Compound	Symmetry	System	Method	Result	observed
Au3Cu5In8	P-3m1	-	SevenNet-0 (machine-learned potential)	formation energy -0.1 eV per atom	-
baddeleyite (zirconium(IV) oxide)	-	uniaxial [010] strain of +1%	DFT-PBEsol	atomic volume 12 Å3/atom	unstrained ZrO2 (P21/c): volume = 11.72 Å³/atom (diffraction)
ilmenite sodium metaantimonate	R-3	-	DFT-PBEsol	conduction-band effective mass 0.39 m0	-
delta-Al3Ni2	-	-	DFT-PBEsol	atomic volume 13 Å3/atom	-
S3SeTaW	P3m1	biaxially strained by -1% in the (0001) plane	PBE+D3(BJ)	theoretical VBM–CBM gap 0.0 eV	-
boron monophosphide	F-43m	at the lattice parameters of BAs	r²SCAN+rVV10	conduction-band effective mass 0.31 m0	unstrained BP (zincblende, F-43m): electron mass = 0.67 m_e (300 K)
wurtzite zinc telluride	P63mc	starting prototype: wurtzite	SevenNet-l3i5 (machine-learned potential)	atomic volume 30 Å3/atom	volume = 27.59 Å³/atom (diffraction)
Cs2PbSnI6	Pmc21	-0.75% biaxial strain in the (001) plane	DFT (LDA)	total energy per atom referenced to zero strain 0.366 meV atom⁻¹; average in-plane stress (tensile positive) -0.181 GPa	-